Computed values

Formula, Symmetry, Case, Functional, Remark, Result, lab value
BaAl2TiO6, R-3, "nickel atom occupying an aluminum lattice site, 1 out of 8", PW91, -, calculated largest spacing between adjacent energy levels near the Fermi level 0.954 eV; calculated energy gap between occupied and unoccupied states 0.000 eV, -
ordered Mg0.5Cd0.5Te, R3m, "neutral magnesium on the cadmium site, 28-site supercell", PBE0, -, calculated largest spacing between adjacent energy levels near the Fermi level 3.147 eV; calculated energy gap between occupied and unoccupied states 3.147 eV, -
AlAs, Cmc21, "mercury atom occupying an aluminum lattice site, biaxial ε∥ = -1% on (10-10), doping level 1/16", r2SCAN meta-GGA, -, calculated largest spacing between adjacent energy levels near the Fermi level 1.736 eV; calculated energy gap between occupied and unoccupied states 0.000 eV, "undoped AlAs (cubic, F-43m): band gap = 2.16 eV (indirect)"
ZrSiC2, P3m1, -, HSEsol, -, calculated largest spacing between adjacent energy levels near the Fermi level 1.823 eV; calculated energy gap between occupied and unoccupied states 1.823 eV, -
Al2NP, P3m1, with +1% equibiaxial strain parallel to (0001) in the ordered crystal's frame, HSE06 hybrid DFT, -, calculated largest spacing between adjacent energy levels near the Fermi level 0.265 eV; calculated energy gap between occupied and unoccupied states 0.265 eV, -
Mg4HfTiO8, C2/m, -, r²SCAN+D3(BJ)-ATM, -, calculated largest spacing between adjacent energy levels near the Fermi level 3.399 eV; calculated energy gap between occupied and unoccupied states 3.399 eV, -
Cs2S3, Cc, "phosphorus atom occupying a sulfur lattice site (4-fold site), 1 out of 18", HSE06@PBE, -, calculated largest spacing between adjacent energy levels near the Fermi level 1.527 eV; calculated energy gap between occupied and unoccupied states 1.527 eV; total magnetization of the cell 1 Bohr magnetons; max. atomic spin moment ms 0.197 Bohr magnetons, -
zircon-type HfSiO4, -, -, HSE06+D3(BJ)-ATM, -, calculated largest spacing between adjacent energy levels near the Fermi level 7.113 eV; calculated energy gap between occupied and unoccupied states 7.113 eV, HfSiO4 (amorphous): band gap = 6.0 eV
ordered Sn0.5Si2.5N4, Pm, "neutral native tin interstitial, 28-site supercell", PBEsol+D3(BJ), -, calculated largest spacing between adjacent energy levels near the Fermi level 1.401 eV; calculated energy gap between occupied and unoccupied states 1.401 eV, -
2H-MoSe2, -, "tantalum atom occupying a molybdenum lattice site, biaxial ε∥ = +3.6% on (0001), doping level 1/8", HSE06 hybrid DFT, -, calculated largest spacing between adjacent energy levels near the Fermi level 0.729 eV; calculated energy gap between occupied and unoccupied states 0.000 eV, MoSe2 (P63/mmc): band gap = 1.1 eV (n-type)
LaBN2, P-1, "neutral B vacancy (site 1 of 3), 24-atom cell", HSE06@PBE, -, calculated largest spacing between adjacent energy levels near the Fermi level 1.604 eV; calculated energy gap between occupied and unoccupied states 0.569 eV; total magnetization of the cell 1 Bohr magnetons; max. atomic spin moment ms 0.117 Bohr magnetons, -
delafossite CuGaO2, R-3m, -, B3LYP, -, calculated largest spacing between adjacent energy levels near the Fermi level 2.870 eV; calculated energy gap between occupied and unoccupied states 2.870 eV, "band gap = 2.55 eV (powder, optical absorption)"
TiO2-II, Pbcn, -, vdW-DF-cx, -, calculated largest spacing between adjacent energy levels near the Fermi level 2.578 eV; calculated energy gap between occupied and unoccupied states 2.578 eV, "TiO2 (Pbcn): band gap = 3.18 eV (powder, nanostructure, valence-loss EELS and UV-VIS diffuse reflectance)"
SnWO5, Pm, "vanadium atom occupying a tungsten lattice site (site 1 of 2), 1 out of 4", HSE06 hybrid DFT, -, calculated largest spacing between adjacent energy levels near the Fermi level 2.121 eV; calculated energy gap between occupied and unoccupied states 0.000 eV, -
ZrNCl, -, sheet, HSE06@PBE, -, calculated largest spacing between adjacent energy levels near the Fermi level 3.146 eV; calculated energy gap between occupied and unoccupied states 3.146 eV, -
In2GaAlO6, P-6m2, -, HSE06@PBE, -, calculated largest spacing between adjacent energy levels near the Fermi level 3.792 eV; calculated energy gap between occupied and unoccupied states 3.792 eV, -
CeO2, I4/mmm, "nitrogen atom occupying an oxygen lattice site, biaxial ε∥ = +1.6% on (001), doping level 1/16", HSE06 hybrid DFT, doubtful, calculated largest spacing between adjacent energy levels near the Fermi level 1.903 eV, undoped CeO2 (Fm-3m): band gap = 3.2 eV (bulk)
GaScAl2O6, R3, "tin atom occupying a scandium lattice site, 1 out of 4", WC, -, calculated largest spacing between adjacent energy levels near the Fermi level 2.989 eV; calculated energy gap between occupied and unoccupied states 0.000 eV, -
GaTe, -, "antimony atom occupying a tellurium lattice site in a sheet, 1 out of 18", PBE+D3, "doubtful: the moment doesn't fit the electron count, so bands are partly filled on this k-mesh", calculated largest spacing between adjacent energy levels near the Fermi level 1.269 eV; calculated energy gap between occupied and unoccupied states 0.000 eV, -
CdI2-type HfS2, -, "tin atom occupying a hafnium lattice site, 1 out of 9", HSE06@PBE, -, calculated largest spacing between adjacent energy levels near the Fermi level 1.102 eV; calculated energy gap between occupied and unoccupied states 1.102 eV, undoped HfS2 (P-3m1): band gap = 1.9 eV
LiBaP, P31m, "germanium atom occupying a phosphorus lattice site (next to 3 Ba and 6 Li), 1 out of 9", PBE0, "doubtful: the moment doesn't fit the electron count, so bands are partly filled on this k-mesh", calculated largest spacing between adjacent energy levels near the Fermi level 1.474 eV; calculated energy gap between occupied and unoccupied states 0.000 eV; total magnetization of the cell 0.750 Bohr magnetons; max. atomic spin moment ms 0.226 Bohr magnetons, -
ordered In0.5Al0.5N, I-42d, "neutral oxygen interstitial, 32-site supercell", HSE06@PBE, -, calculated largest spacing between adjacent energy levels near the Fermi level 2.407 eV; calculated energy gap between occupied and unoccupied states 2.407 eV, "In0.5Al0.5N (alloy, wurtzite, P63mc): optical gap = 2.56 eV (film, sputtered on sapphire, degenerate n-type 10^20-10^21 cm-3, Burstein-Moss shifted)"
Tl3ClBr2, P-6m2, "selenium atom occupying a bromine lattice site, 1 out of 8", DFT (PBEsol), "doubtful: the moment doesn't fit the electron count, so bands are partly filled on this k-mesh", calculated largest spacing between adjacent energy levels near the Fermi level 1.400 eV; calculated energy gap between occupied and unoccupied states 0.000 eV, -
GeSi2, P3m1, "aluminum atom occupying a silicon lattice site (next to 4 Si), 1 out of 16", DFT (PBEsol), -, calculated largest spacing between adjacent energy levels near the Fermi level 0.359 eV; calculated energy gap between occupied and unoccupied states 0.000 eV, -
InGaSSe, P-6m2, -, DFT-LDA, -, calculated largest spacing between adjacent energy levels near the Fermi level 0.530 eV; calculated energy gap between occupied and unoccupied states 0.530 eV, -
anti-Ruddlesden-Popper Ca4Sb2O, I4/mmm, "neutral oxygen vacancy, 35-site supercell", HSE06+D3(BJ), doubtful, calculated largest spacing between adjacent energy levels near the Fermi level 0.855 eV, -
SnSi2Ge3, P1, "aluminum atom occupying a silicon lattice site (site 4 of 4), 1 out of 12", r2SCAN meta-GGA, -, calculated largest spacing between adjacent energy levels near the Fermi level 0.248 eV; calculated energy gap between occupied and unoccupied states 0.000 eV, -
LiSbTi2S6, R3, "neutral Ti vacancy (site 1 of 2), 30-atom cell", HSE06 hybrid DFT, "doubtful: the moment doesn't fit the electron count, so bands are partly filled on this k-mesh", calculated largest spacing between adjacent energy levels near the Fermi level 0.264 eV; calculated energy gap between occupied and unoccupied states 0.000 eV; total magnetization of the cell 0.991 Bohr magnetons; max. atomic spin moment ms 0.158 Bohr magnetons, -
CaF2, Fm-3m, -, r²SCAN0+D4, -, calculated largest spacing between adjacent energy levels near the Fermi level 10.60 eV; calculated energy gap between occupied and unoccupied states 10.60 eV, band gap = 12.0 eV (298 K)
ordered MoS0.75Se1.25, P3m1, -, DFT-LDA, -, calculated largest spacing between adjacent energy levels near the Fermi level 0.390 eV; calculated energy gap between occupied and unoccupied states 0.390 eV, -
ordered Ge1.5Si1.5N4, Imm2, "boron atom occupying a germanium lattice site (6-fold site), 1 out of 6", DFT-LDA, -, calculated largest spacing between adjacent energy levels near the Fermi level 1.536 eV; calculated energy gap between occupied and unoccupied states 0.000 eV, -
Sc2InN3, P-3m1, -, r2SCAN meta-GGA, -, calculated largest spacing between adjacent energy levels near the Fermi level 1.428 eV; calculated energy gap between occupied and unoccupied states 1.428 eV, -